crystal & symmetry & case & method & remark & result & observed \\
\hline
K2TaNbO6 & Pm & - & DFT-PBEsol & - & shortest K–neighbor distance in the first coordination shell 2.760 Å; distance from K to its farthest first-shell neighbor 2.896 Å & - \\
ordered TaSi$_{0.75}$Ge$_{0.25}$ & Pmmm, no. 47 & - & DFT-r2SCAN & - & ΔH$_{f}$ -0.18 eV per atom & - \\
Hg$_{2}$ZnTe$_{3}$ & I-4m2, no. 119 & - & Stillinger-Weber (force field) & without LO-TO splitting & highest optical phonon frequency at Γ 258 cm-1 & - \\
Mg2Pb & Fm-3m & at 4.5 GPa & DFT-PBEsol & - & volume 24.2 A^3/atom & Mg2Pb (Fm-3m) at ambient pressure: volume = 26.38 Å³/atom (293 K, diffraction) \\
Ba$_{2}$AlTaO$_{6}$ & Fm-3m, no. 225 & - & MACE-MPA-0+D3(BJ) (machine-learned potential) & without LO-TO splitting & highest optical phonon frequency at Γ 762 cm-1 & - \\
MoPdGe$_{2}$ & P2$_{1}$, no. 4 & - & PET-OMat-S (machine-learned potential) & - & Voigt–Reuss–Hill shear modulus 52.42 GPa; E$_{VRH}$ 140.2 GPa; ν$_{H}$ 0.337; longitudinal sound speed in the polycrystalline material 4.821 km/s; v$_{t}$ (polycrystal) 2.389 km/s; Debye temperature Θ$_{D}$ from the average sound velocity 318.7 K & - \\
Co$_{2}$PdNi$_{3}$ & P3m1, no. 156 & ε$_{biax}$ = -1.5% in the (0001) plane & DFT (LDA) & - & net magnetic moment μ 0.91 μ_B/atom & - \\
rock-salt InN & Fm-3m, no. 225 & - & DFT (LDA) & - & Voigt–Reuss–Hill shear modulus 112.4 GPa; E$_{VRH}$ 279.9 GPa; stiffness matrix element C11 306.7 GPa; stiffness matrix element C12 121.7 GPa; stiffness matrix element C44 128.0 GPa & - \\